{"compound": "TaZrS₃Te", "space_group": "P3m1", "method": "r2SCAN+D3(BJ)-ATM", "atomic volume [Å^3/atom]": 22.6}
{"compound": "YB6", "space_group": "Pm-3m", "method": "DFT-PBEsol", "Poisson's ratio (Hill)": 0.304, "longitudinal wave speed cL in a polycrystal [km/s]": 8.687, "aggregate shear-wave velocity VS [km/s]": 4.607, "Debye temperature from elastic wave velocities [K]": 719.5, "measured": "Debye temperature 706 K (CaB6-type cubic, single crystal, calorimetric, low-temperature specific heat)"}
{"compound": "Sc₂O₂Te", "space_group": "I4/mmm", "method": "revTPSS", "remark": "doubtful: the gap is so narrow that the bands may be crossed or inverted", "computed Eg (direct) [eV]": 1.830}
{"compound": "LaIn2", "space_group": "Imma", "method": "DFT-r2SCAN", "mass density [g cm⁻³]": 7.165, "average nearest-neighbor distance ⟨dNN⟩ [Å]": 3.097, "cell length a [Å]": 4.779, "unit-cell edge length b [Å]": 7.736, "cell length c [Å]": 9.242, "mean bond length between the In site and its 4 nearest neighbours [Å]": 2.986}
{"compound": "PtGeSi", "space_group": "I4̄m2", "method": "MACE-MPA-0 (machine-learned potential)", "remark": "without LO-TO splitting", "ω_max(Γ) [cm⁻¹]": 225}
{"compound": "NiBi₂", "space_group": "P31m", "method": "DFT-PBEsol", "D(E) averaged from about 0.2 eV below to about 0.2 eV above EF [states/eV per atom]": 0.432}
{"compound": "GdScO3", "space_group": "Pnma", "system": "-0.8% uniaxial strain along [010]", "method": "DFT-r2SCAN", "harmonic average of the effective mass of holes over crystal directions [mₑ]": 1.007, "largest local magnetic moment (spin contribution) [μB]": 6.754}
{"compound": "ZnHg5S6", "space_group": "Pm", "method": "DFT-PBE", "formation energy per atom [eV atom⁻¹]": -0.25}